DFT results

Sn3Si5C4Ge4 in P3m1, at 10 GPa by GGA-PBEsol => calculated E_gap 0.0 eV
orthorhombic MnCs2S2 in Ibam, no. 72, uniaxial strain ε = +2% along [001] by GGA-PBEsol => maximum atom-resolved spin moment 4.340 μB
tetragonal Fe4Mn4Cr4Y in I4/mmm, no. 139 by GGA-PBE => formation energy 0.1 eV/atom
tetragonal RuO2 in P4_2/mnm, no. 136, biaxial ε∥ = -1.2%, (001) plane by PET-OMAD-S (machine-learned potential) => strain energy per atom 3.853 meV/atom, avg. in-plane stress (+ = tension) -5.142 GPa
tetragonal TiO2 in P4_12_12, no. 92, pressure: 6 GPa by GGA-PBEsol => cell volume per atom 11 Å^3/atom [experiment: TiO2 (P42/mnm) at ambient pressure: volume = 10.40 Å³/atom (diffraction)]
tetragonal MoNi in P4/mmm, no. 123 by GGA-PBEsol => D(E) averaged from about 0.2 eV below to about 0.2 eV above EF 1.053 states/eV per atom, average Fermi velocity 3.951 10⁵ m/s, shear modulus (VRH average) 101.1 GPa, aggregate Young's modulus Y (VRH) 268.8 GPa, C11 465.2 GPa, C12 109.9 GPa
NaCl-type ScAs, biaxial ε∥ = -1%, (001) plane by LDA => cell volume per atom 19 Å^3/atom [experiment: unstrained ScAs (Fm-3m): volume = 20.39 Å³/atom (diffraction)]
orthorhombic perovskite NbRbO3 by PW91 => cell volume per atom 14 Å^3/atom [experiment: volume = 13.63 Å³/atom (300 K, diffraction)]
GeSe, two-dimensional (2D) nanosheet by HSE => valence band maximum below the vacuum level 4.8 eV
orthorhombic Ti2LaKO6 in Pmm2, no. 25, same cell size and shape as KLaHf2O6 by GGA-PBEsol (remark: doubtful) => harmonic average of the effective mass of holes over crystal directions 1.578 m0
L10 ZnNi by GGA-PBE => cell volume per atom 12 Å^3/atom [experiment: volume = 12.19 Å³/atom (diffraction)]
tetragonal V2ScF11 in I4/mcm, no. 140 by r²SCAN => net magnetic moment μ 0.1 μB per atom
InGa2B3N6 in P3m1 by GGA-PBE => harmonic average of the effective mass of holes over crystal directions 0.974 m0
PtSnSe4, two-dimensional (2D) nanosheet by GGA-PBEsol => valence band maximum below the vacuum level 5.5 eV
orthorhombic perovskite MgTiO3 in Pnma by r²SCAN => ρ 4.056 g cm⁻³, average nearest-neighbor distance ⟨dNN⟩ 1.971 Å, lattice constant a 5.271 Å, b-axis lattice constant 7.407 Å, unit cell dimension c 5.040 Å, minimum Ti–neighbor distance d_min 1.945 Å [experiment: MgTiO3 (hexagonal, R-3): density = 3.91 g/cm³]
rock-salt TiN in Fm-3m by vdW-DF => D(E) averaged from about 0.2 eV below to about 0.2 eV above EF 0.419 states/eV per atom, average Fermi velocity 7.036 10⁵ m/s